Simulation summary

Within PET-MAD, harmonic (on a structure that the potential relaxed and DFT didn't), LaLiP$_{2}$Sn (space group Pnma, No. 62) is found to have a minimum optical mode frequency at Γ from a machine-learning force field (MLFF, imaginary modes negative) of 52 1/cm, a highest Γ-point phonon frequency without LO-TO splitting (machine-learning potential) of 429 1/cm, a lowest phonon frequency at cell-doubling wavevectors from a machine-learning potential (negative if imaginary) of 34 1/cm, a wavenumber of the largest imaginary mode from a machine-learned force field (written as negative, 0 if absent) of 0 1/cm, an upper limit of the phonon spectrum predicted by an ML potential of 429 1/cm and an average vibrational frequency calculated with a machine-learned force field of 194 1/cm.
cobalt pyroarsenate (space group P-31m, No. 162) was studied in PET-OMat, harmonic, on a structure that the potential relaxed and DFT didn't, where its minimum optical mode frequency at Γ from a machine-learning force field (MLFF, imaginary modes negative) equals -72 1/cm, its highest Γ-point phonon frequency without LO-TO splitting (machine-learning potential) equals 925 1/cm, its lowest phonon frequency at cell-doubling wavevectors from a machine-learning potential (negative if imaginary) equals -93 1/cm, its wavenumber of the largest imaginary mode from a machine-learned force field (written as negative, 0 if absent) equals -93 1/cm and its upper limit of the phonon spectrum predicted by an ML potential equals 998 1/cm.
CsF$_{7}$FeZr (space group Cmcm, No. 63) (element: Fe) was studied in PET-OMat, harmonic (on a structure that the potential relaxed and DFT didn't), where its minimum optical mode frequency at Γ from a machine-learning force field (MLFF, imaginary modes negative) equals 27 1/cm, its highest Γ-point phonon frequency without LO-TO splitting (machine-learning potential) equals 550 1/cm, its lowest phonon frequency at cell-doubling wavevectors from a machine-learning potential (negative if imaginary) equals 20 1/cm, its wavenumber of the largest imaginary mode from a machine-learned force field (written as negative, 0 if absent) equals 0 1/cm, its upper limit of the phonon spectrum predicted by an ML potential equals 555 1/cm and its average vibrational frequency calculated with a machine-learned force field equals 231 1/cm.
Within a learned potential, harmonic, on a structure that the potential relaxed and DFT didn't, thiogallate-type cadmium thioaluminate is found to have a minimum optical mode frequency at Γ from a machine-learning force field (MLFF, imaginary modes negative) of 92 1/cm, a highest Γ-point phonon frequency without LO-TO splitting (machine-learning potential) of 461 1/cm, a lowest phonon frequency at cell-doubling wavevectors from a machine-learning potential (negative if imaginary) of 50 1/cm, a wavenumber of the largest imaginary mode from a machine-learned force field (written as negative, 0 if absent) of 0 1/cm, an upper limit of the phonon spectrum predicted by an ML potential of 520 1/cm and an average vibrational frequency calculated with a machine-learned force field of 263 1/cm. In the lab, it shows a highest zone-centre phonon of 446.9 cm⁻¹ (single crystal, Raman scattering at room temperature).
Within PET-MAD, harmonic (on a structure that the potential relaxed and DFT didn't), Be$_{2}$F$_{5}$Rb (space group P31m, No. 157) is found to have a minimum optical mode frequency at Γ from a machine-learning force field (MLFF, imaginary modes negative) of 87 1/cm, a highest Γ-point phonon frequency without LO-TO splitting (machine-learning potential) of 1009 1/cm, a lowest phonon frequency at cell-doubling wavevectors from a machine-learning potential (negative if imaginary) of 51 1/cm, a wavenumber of the largest imaginary mode from a machine-learned force field (written as negative, 0 if absent) of 0 1/cm, an upper limit of the phonon spectrum predicted by an ML potential of 1095 1/cm and an average vibrational frequency calculated with a machine-learned force field of 386 1/cm.
Within PET-MAD, harmonic, on a structure that the potential relaxed and DFT didn't, As$_{4}$Cu$_{3}$La$_{3}$ (space group R-3m, No. 166) is found to have a minimum optical mode frequency at Γ from a machine-learning force field (MLFF, imaginary modes negative) of 28 1/cm, a highest Γ-point phonon frequency without LO-TO splitting (machine-learning potential) of 180 1/cm, a lowest phonon frequency at cell-doubling wavevectors from a machine-learning potential (negative if imaginary) of -41 1/cm, a wavenumber of the largest imaginary mode from a machine-learned force field (written as negative, 0 if absent) of -41 1/cm and an upper limit of the phonon spectrum predicted by an ML potential of 180 1/cm.
Within PET-MAD, harmonic (on a structure that the potential relaxed and DFT didn't), BaMg$_{2}$P$_{2}$ (space group I4/mmm, No. 139) (element: Ba) is found to have a minimum optical mode frequency at Γ from a machine-learning force field (MLFF, imaginary modes negative) of 60 1/cm, a highest Γ-point phonon frequency without LO-TO splitting (machine-learning potential) of 349 1/cm, a lowest phonon frequency at cell-doubling wavevectors from a machine-learning potential (negative if imaginary) of 32 1/cm, a wavenumber of the largest imaginary mode from a machine-learned force field (written as negative, 0 if absent) of 0 1/cm, an upper limit of the phonon spectrum predicted by an ML potential of 392 1/cm and an average vibrational frequency calculated with a machine-learned force field of 208 1/cm.
Cr$_{5}$Eu$_{2}$O$_{10}$ (space group P-1, No. 2) was studied in PET-OMat, harmonic, on a structure that the potential relaxed and DFT didn't, where its minimum optical mode frequency at Γ from a machine-learning force field (MLFF, imaginary modes negative) equals 80 1/cm, its highest Γ-point phonon frequency without LO-TO splitting (machine-learning potential) equals 576 1/cm, its lowest phonon frequency at cell-doubling wavevectors from a machine-learning potential (negative if imaginary) equals 40 1/cm, its wavenumber of the largest imaginary mode from a machine-learned force field (written as negative, 0 if absent) equals 0 1/cm, its upper limit of the phonon spectrum predicted by an ML potential equals 604 1/cm and its average vibrational frequency calculated with a machine-learned force field equals 358 1/cm.
BNaO$_{4}$Si (space group Pca2$_{1}$, No. 29) was studied in a learned potential, harmonic, on a structure that the potential relaxed and DFT didn't, where its minimum optical mode frequency at Γ from a machine-learning force field (MLFF, imaginary modes negative) equals 68 1/cm, its highest Γ-point phonon frequency without LO-TO splitting (machine-learning potential) equals 1196 1/cm, its lowest phonon frequency at cell-doubling wavevectors from a machine-learning potential (negative if imaginary) equals 53 1/cm, its wavenumber of the largest imaginary mode from a machine-learned force field (written as negative, 0 if absent) equals 0 1/cm, its upper limit of the phonon spectrum predicted by an ML potential equals 1233 1/cm and its average vibrational frequency calculated with a machine-learned force field equals 559 1/cm.
Within PET-MAD, harmonic (on a structure that the potential relaxed and DFT didn't), Cl$_{9}$P (space group Imm2, No. 44) is found to have a minimum optical mode frequency at Γ from a machine-learning force field (MLFF, imaginary modes negative) of 32 1/cm, a highest Γ-point phonon frequency without LO-TO splitting (machine-learning potential) of 636 1/cm, a lowest phonon frequency at cell-doubling wavevectors from a machine-learning potential (negative if imaginary) of 11 1/cm and an upper limit of the phonon spectrum predicted by an ML potential of 641 1/cm.
GaH$_{2}$Rb (space group Cmcm, No. 63) was studied in a learned potential, harmonic, on a structure that the potential relaxed and DFT didn't, where its minimum optical mode frequency at Γ from a machine-learning force field (MLFF, imaginary modes negative) equals 73 1/cm, its highest Γ-point phonon frequency without LO-TO splitting (machine-learning potential) equals 1634 1/cm, its lowest phonon frequency at cell-doubling wavevectors from a machine-learning potential (negative if imaginary) equals 28 1/cm, its wavenumber of the largest imaginary mode from a machine-learned force field (written as negative, 0 if absent) equals 0 1/cm, its upper limit of the phonon spectrum predicted by an ML potential equals 1638 1/cm and its average vibrational frequency calculated with a machine-learned force field equals 530 1/cm.
C (space group P63/mmc) was studied in PET-MAD, harmonic (on a structure that the potential relaxed and DFT didn't), where its minimum optical mode frequency at Γ from a machine-learning force field (MLFF, imaginary modes negative) equals 13 1/cm, its highest Γ-point phonon frequency without LO-TO splitting (machine-learning potential) equals 1540 1/cm, its lowest phonon frequency at cell-doubling wavevectors from a machine-learning potential (negative if imaginary) equals 9 1/cm, its wavenumber of the largest imaginary mode from a machine-learned force field (written as negative, 0 if absent) equals 0 1/cm, its upper limit of the phonon spectrum predicted by an ML potential equals 1554 1/cm and its average vibrational frequency calculated with a machine-learned force field equals 911 1/cm. Experimentally, C (diamond, Fd-3m) has a highest zone-centre phonon of 1332 cm⁻¹ (single crystal, T2g, Raman).